Within PBEsol, Sc2GaN3 (No. 194) is found to have a calculated smallest direct gap of 1.493 eV.
Within HSEsol, gallium mononitride (No. 42) (at a pressure of 1.5 GPa) is found to have a calculated smallest direct gap of 2.715 eV. When GaN (hexagonal, P63mc) at ambient pressure is measured, the band gap is 3.4 eV.
Within HSE06@PBE, CdAlInTe4 (No. 82) (at a pressure of 2 GPa) is found to have a calculated smallest direct gap of 1.732 eV.
Ba2ZrSnO6 (No. 123) (lattice parameters set to Ba2TiSnO6 values) was studied in MS2, where its calculated smallest direct gap equals 3.865 eV. In experiments on unstrained BaZr0.5Sn0.5O3 (alloy, Pm-3m), the band gap is 4.2 eV (UV-vis diffuse reflectance at room temperature).
Na2CaOF2 (No. 123) ((001)-plane biaxial strain: +1%, cell clamped out of plane) was studied in HSE06@PBE, where its calculated smallest direct gap equals 3.764 eV.
Within HSE06, rocksalt strontium monoxide (No. 225) is found to have a calculated smallest direct gap of 4.880 eV. Experimentally, it has a smallest direct gap of 5.79 eV (NaCl structure, 2 K, at X).
copper monoiodide (No. 129) was studied in LDA, where its calculated smallest direct gap equals 1.746 eV. In experiments on CuI (F-43m), the band gap is 3.1 eV (approximate value).
diindium trisulfide (No. 167) (under biaxial strain of -1.5% in the (11-20) plane) was studied in HSE06@PBE, where its calculated smallest direct gap equals 1.773 eV. In the lab, unstrained In2S3 (β, I41/amd) shows a smallest direct gap of 2.03 eV (300 K, optical).
PbSb2O6-type calcium metaantimonate was studied in HSE06@PBE, where its calculated smallest direct gap equals 4.914 eV.
Within HSE06@PBE, ordered Sn0.5Si0.5O2 (No. 22) (under biaxial strain of -1% in the (001) plane) is found to have a calculated smallest direct gap of 4.207 eV.
In5P4As (R3m) was studied in PBEsol, where its calculated smallest direct gap equals 0.230 eV.
Sr2TiSnO6 (P4/mmm) (+1% uniaxial strain along [100], other dimensions held) was studied in PBE, where its calculated smallest direct gap equals 3.015 eV.
ordered In0.25Ga0.75S (No. 156) (lattice parameters set to InGa3Se4 values) was studied in HSE06@PBE, where its calculated smallest direct gap equals 1.501 eV.
Cd3Se2Te (No. 156) (uniaxial [0001] strain of +0.75%) was studied in HSE06@PBE, where its calculated smallest direct gap equals 0.809 eV.
ordered GaTe0.25Se0.75 (No. 156) (uniaxial [0001] strain of +0.5%) was studied in GW (G₀W₀@PBE), where its calculated smallest direct gap equals 1.204 eV.
Within r2SCAN, BiVO4 (Cmmm) (remark: doubtful: the gap is so narrow that the bands may be crossed or inverted) is found to have a calculated smallest direct gap of 0.193 eV.
ScInN2 (Pmmn) was studied in r2SCAN, where its calculated smallest direct gap equals 2.325 eV.
PdF2-type magnesium difluoride was studied in PBE, where its calculated smallest direct gap equals 6.739 eV. In the lab, MgF2 (P42/mnm) shows an optical gap of 11.8 eV (single crystal).
hafnium(IV) chloride (No. 13) was studied in HSE06@PBE, where its calculated smallest direct gap equals 5.497 eV.
Within HSE06@PBE, caesium lead chloride (No. 140) is found to have a calculated smallest direct gap of 3.050 eV.
ordered Sn0.25Si0.25Ge0.5 (No. 115) was studied in HSE06, where its calculated smallest direct gap equals 0.498 eV.
Within PBEsol, tungstia (No. 221) (uniaxial [110] strain of -3%) is found to have a calculated smallest direct gap of 1.407 eV. Measurements on unstrained WO3 (P21/c) find a smallest direct gap of 3.5 eV (direct optical gap, photoelectrochemical).
Ga2AlP2Sb (No. 44) was studied in PBEsol, where its calculated smallest direct gap equals 0.693 eV.
A two-dimensional (2D) nanosheet of GeSSe (lattice parameters set to SnSSe values) was studied in HSE06@PBE, where its calculated smallest direct gap equals 1.402 eV.
Within r2SCAN, ZnS2O5 (No. 60) (lattice parameters set to ZnSe2O5 values) is found to have a calculated smallest direct gap of 3.288 eV.
Within HSE06, ordered MgS0.5Se0.5 (No. 115) ((001)-plane biaxial strain: +2%, cell clamped out of plane) is found to have a calculated smallest direct gap of 3.703 eV.
Ca3Ti2SnO9 (Cm) was studied in revPBE, where its calculated smallest direct gap equals 3.019 eV.
Pb2BiNbO6 (No. 38) (lattice parameters set to Ba2BiNbO6 values) was studied in HSE06@PBE, where its calculated smallest direct gap equals 2.723 eV.
Within HSE06, tetragonal PbTiO3 (P4mm) (+1.2% uniaxial strain along [001]) is found to have a calculated smallest direct gap of 3.889 eV.
Within HSE06@PBE, CdSnO2 (No. 99) (lattice parameters set to MgSnO2 values) is found to have a calculated smallest direct gap of 1.542 eV.
ordered Hf0.75Ti0.25Se2 (No. 25) was studied in PBE, where its calculated smallest direct gap equals 0.548 eV.
Within HSE06, ordered Ba0.5Ca0.5TiO3 (No. 8) (lattice parameters set to BaSrTi2O6 values) is found to have a calculated smallest direct gap of 3.918 eV.